Computed values

SnPbS2(10-10) surface (#166), 8.3 Å thin film by DFT (LDA) => calculated smallest direct gap 0.442 eV
InGaS2 (R3m) by PBE0@PBE => calculated smallest direct gap 2.251 eV
SnPbBr4 (#12), isolated sheet, 1-layer slab by DFT (LDA) => calculated smallest direct gap 2.562 eV
ordered Sn0.5Ge0.5S0.5Se0.5 (#6), isolated sheet, layer count 2 by DFT-PBE => calculated smallest direct gap 1.054 eV
low cristobalite (silica), (100) slab, 7.6 Å thin film by DFT-PBE => calculated smallest direct gap 5.635 eV; vs expt.: bulk SiO2 (P42/mnm): optical gap = 8.75 eV (single crystal, 290 K, optical absorption threshold)
α-Ga2O3 (R-3c), (0001) surface, 4.5 Å film by PBE0@PBE => calculated smallest direct gap 4.681 eV; vs expt.: bulk Ga2O3 (α (corundum), R-3c): smallest direct gap = 5.3 eV
ordered Sn0.5Si0.5O2 (#4) by PBE+D3(BJ) => calculated smallest direct gap 3.121 eV
ordered Ba0.5Sr0.5Cl2(101) surface (#123), 12.3 Å thin film by DFT-r2SCAN => calculated smallest direct gap 5.832 eV